SevenNet-l3i5 (machine-learned potential) gives Cr2Ga in I4/mmm (remark: without LO-TO splitting) a highest zone-center phonon of 310 cm-1.

LDA predicts that L12 Fe3Pt in Pm-3m (+2% uniaxial strain along [001]) has a density of states within about 0.2 eV of the Fermi level of 1.360 states/eV per atom, a spin polarisation near the Fermi level of -15.47 % and a largest spin moment on one atom of 2.403 μB. As measured, unstrained Fe3Pt (Pm-3m) has an ordered moment of 2.7 μB (for Fe).